Calculated properties

Calculations on a neutral missing Al atom (next to 2 As and 2 Sb) in Al3In3As2Sb4 [Cm] (36-atom cell, μ_i = μ_i(pure element)) with PBEsol (remark: doubtful: it relaxed to a cell whose proportions differ from the given one's by over 8%) yield a defect formation energy of 1.85 eV.
With r²SCAN, we obtain for calcium copper arsenide (CaCuAs) [P-62m] a lattice constant a of 6.824 Å, a lattice constant c of 4.195 Å, a density of 5.258 g/cm³, a mean distance to the nearest neighbour of 2.729 Å and a shortest distance between two atoms of 2.652 Å.
Calculations on the (11-20) surface of Zn5Se3Te2 [R3m] (film thickness 8.2 Å) with BLYP yield an ionization energy of 5.22 eV.
With MACE-MPA-0 (machine-learned potential), we obtain for a neutral missing O atom in magnesium hafnium oxide (Mg2HfO4) [I4_1/amd] (28-atom cell, μ_i = μ_i(pure element)) a defect formation energy of 6.94 eV.
Calculations on Sn4S7Te [Pm] with r2SCAN+SOC yield a density of states within about 0.4 eV of the Fermi level of 0.085 states/eV per atom.
Calculations on tantalum tungsten nitride (TaWN) [P31m] with PBEsol yield a density of states within about 0.2 eV of the Fermi level of 0.506 states/eV per atom, a shear modulus (Hill average) of 145.6 GPa, a Young's modulus (Hill average) of 380.0 GPa, an elastic constant C11 of 500.3 GPa, an elastic constant C12 of 205.0 GPa and an elastic constant C13 of 265.6 GPa.
With DD-RSH-CAM, we obtain for Ga2Al3As4Sb [Imm2] a calculated widest gap near the Fermi level of 1.545 eV and a calculated gap between filled and empty levels of 1.545 eV.
Calculations on In substituting for Ta in M'-YTaO4 [P2/c] (1 in 4) with PBEsol yield a calculated widest gap near the Fermi level of 3.792 eV and a calculated gap between filled and empty levels of 0.102 eV. When YTaO4 (P2/c) is measured, the optical gap is 5.1 eV (at an unstated temperature, from absorption and luminescence, on a powder).
Calculations on neutral antisite Se on the Te sublattice in SnHgCu2Se2Te2 [Fmm2] (32-atom cell, μ_i = μ_i(pure element)) with PBEsol yield a defect formation energy of -0.29 eV.
With HSE06, we obtain for iridium copper oxide (Ir2CuO6) [P4_2/mnm] a calculated band gap of 0.00 eV.
Calculations on P substituting for N (site 4 of 4) in ZrTi2N3 [P-3m1] (1 in 24) with vdW-DF2 yield a density of states within about 0.4 eV of the Fermi level of 0.420 states/eV per atom.
Calculations on barium titanium ruthenium oxide (Ba2TiRuO6) [Cmmm] with PBEsol+DMFT yield a largest lasting moment of a d shell in the paramagnet of 0.980 μB and a largest instantaneous moment of a d shell of 1.773 μB.